First-principles data

Experimentally, BiS2Tl (R-3m) has a volume of 26.59 Å³/atom (295 K, diffraction). Calculations on BiS₂Tl (R3̄m) with SCAN yield an atomic volume of 27 Å3/atom.

With vdW-DF2, we obtain for CdNa₂S₄Sn (C2) an atomic volume of 29 Å3/atom.

When Cs2SnP2Se6 (P21/c) is measured, the volume is 32.97 Å³/atom (293 K, diffraction). With rev-vdW-DF2, we obtain for Cs2SnP2Se6 (P21/c) an atomic volume of 33 Å3/atom.

In experiments on O12Rb2Se4Zn3 (P21/c), the volume is 17.32 Å³/atom (293 K, diffraction). Calculations on O₁₂Rb₂Se₄Zn₃ (P2₁/c) with r2SCAN yield an atomic volume of 18 Å3/atom.

With r2SCAN+D4, we obtain for D019 Al₃Y (P6₃/mmc) an atomic volume of 19 Å3/atom.

In experiments on YSi2 (P6/mmm), the volume is 17.53 Å³/atom (diffraction). Calculations on YSi2 (P6/mmm) with BEEF-vdW yield an atomic volume of 19 Å3/atom.

As measured, Al3Zr (I4/mmm) has a volume of 17.28 Å³/atom (diffraction). With HSE06, we obtain for tetragonal Al₃Zr an atomic volume of 17 Å3/atom.

As measured, NiS2 (Pa-3) has a volume of 15.24 Å³/atom (135 K, diffraction). With r2SCAN, at 300 K with vibrations, we obtain for cubic NiS₂ an atomic volume of 16 Å3/atom.

Experiment gives BrOTi (Pmmn) a volume of 18.77 Å³/atom (diffraction). Calculations on BrOTi (Pmmn) with r2SCAN+D3 yield an atomic volume of 19 Å3/atom.

When KNbO3 (P4mm) is measured, the volume is 12.98 Å³/atom (diffraction). With r2SCAN+D3, we obtain for cubic KNbO₃ an atomic volume of 13 Å3/atom.

In experiments on O3Pr2 (P321), the volume is 15.40 Å³/atom (diffraction). With r2SCANh, we obtain for A-type O₃Pr₂ an atomic volume of 16 Å3/atom.

In experiments on CdCO3 (R-3c), the volume is 11.39 Å³/atom (diffraction). Calculations on otavite (CdCO3) (R-3c) with r2SCAN+D3 yield an atomic volume of 11 Å3/atom.